DFT results

| Crystal | Space group | Functional | Average volume per atom [Å^3/atom] | lab value |
|---|---|---|---|---|
| CdIn$_{6}$Br$_{8}$ | #148 | r2SCAN+rVV10 | 33.6 | - |
| Tl3PbCl5 | P41 | r2SCAN+rVV10 | 28.5 | volume 29.56 Å³/atom (diffraction) |
| FrIF$_{6}$ | #148 | r²SCAN | 19.9 | - |
| TiCuAu$_{2}$ | #59 | r²SCAN | 15.5 | - |